Calculated properties

When Cd2CuGaTe4 [I-4, tetragonal] is calculated with hybrid DFT (HSE06), the computed least direct gap is 1.31 eV and the computed band gap with spin-orbit coupling is 1.05 eV.

When Al3LiN4Sr [P-1, triclinic] is calculated with DFT (r2SCAN), the net magnetic moment is 0.0 μB per atom.

We ran r²SCAN+rVV10 on CdZnGe2As4 [I-4] and found that its shear modulus is 37 GPa and its Young's modulus is 93 GPa.

When the (13-1) facet of Nb2Ni7 [C2/m, monoclinic] (NSP calculation) is calculated with DFT (r2SCAN), the surface energy is 2.6 J/m².

When AlFeY [Imma, orthorhombic] is calculated with DFT (r2SCAN), the volume is 19 Å³ per atom.

We ran r²SCAN+D4 on SeSi2 [Cmcm, orthorhombic] and found that its density is 3.26 g/cm³ and its energy above competing phases is 53 meV/atom.

We ran DFT (PBEsol) on BaLa3Te4 [Cmmm, orthorhombic] and found that its net magnetic moment is 0.0 μB per atom.

When TiCo (Pm-3m) is measured, the shear modulus is 54 GPa and the Young's modulus is 143 GPa. When B2 TiCo [Pm-3m] (no spin) is calculated with DFT (r2SCAN), the shear modulus is 27.4 GPa and the Young's modulus is 78.6 GPa.